Simulation summary

r2SCAN gives Hf₂SnO (space group Cc, No. 9) an elastic Debye temperature of 268.1 K.
r2SCAN predicts that TiPt₅P (space group P4/mmm, No. 123) ((001) plane strained biaxially by +3%) has a strain normal to the (001) plane of -3.183 %.
SevenNet-0 (machine-learned potential) gives LiAuCl₂ (space group R3̄m, No. 166) a volume of 25 Å³/atom.
PBEsol predicts that GaAlNSb (space group P2/m, No. 10) has a volume of 21 Å³/atom.
LDA gives SnV2S5Te (space group P3m1) (+1% biaxial strain in the (0001) plane) a density of states within about 0.2 eV of the Fermi level of 0.644 states/eV per atom, a spin polarisation near the Fermi level of -33.36 % and a largest spin moment on one atom of 0.507 μB.
r2SCAN+rVV10 predicts that GaSbSe (space group Cm) has a volume of 29 Å³/atom.
GAM predicts that PdCoNi₄ (space group Pmmm, No. 47) has a calculated band gap of 0.0 eV.
SevenNet-0 (machine-learned potential) gives BaSmFe2O5 (space group P4/mmm) a shear modulus (Hill average) of 43.30 GPa, a Young's modulus (Hill average) of 115.2 GPa, an elastic constant C11 of 192.3 GPa, an elastic constant C12 of 138.1 GPa, an elastic constant C13 of 62.74 GPa and an elastic constant C33 of 146.2 GPa.
LDA gives AlGa₄NSb₄ (space group R3m, No. 160) a density of states within about 0.2 eV of the Fermi level of 0.124 states/eV per atom.
r2SCAN gives Co4ZnAl3 (space group P4/mmm) a density of states within about 0.2 eV of the Fermi level of 0.268 states/eV per atom, a shear modulus (Hill average) of 132.0 GPa, a Young's modulus (Hill average) of 323.3 GPa, an elastic constant C11 of 332.2 GPa, an elastic constant C12 of 126.3 GPa and an elastic constant C13 of 129.6 GPa.
HSE06 predicts that Li₂SrGeSe₄ (space group I4̄2m, No. 121) (at 2 gigapascals) has a calculated smallest direct gap of 2.202 eV and a median energy of the optical transitions of 6.695 eV.
MS-B86bl predicts that Bi₂S₂Se (space group Immm, No. 71) has a hole mass (harmonic mean over directions) of 0.244 m_e.
r2SCAN predicts that Ni₃AgSn₃ (space group Cm, No. 8) has a density of states within about 0.2 eV of the Fermi level of 0.492 states/eV per atom.
PBEsol predicts that Ga₂TaPO₈ (space group Cmmm, No. 65) (at 6 gigapascals) has a mean electron mass of 0.80 m_e.
PET-OMat-S (machine-learned potential) gives ordered inverse spinel zinc orthotitanate ((001) plane strained biaxially by +0.75%) a volume of 11 Å³/atom. Measurements on unstrained Zn2TiO4 (P4322) find a volume of 10.81 Å³/atom (diffraction).
HSE06 predicts that K₃BiAs₆Se₁₂ (space group P3̄, No. 147) has a calculated band gap of 2.2 eV.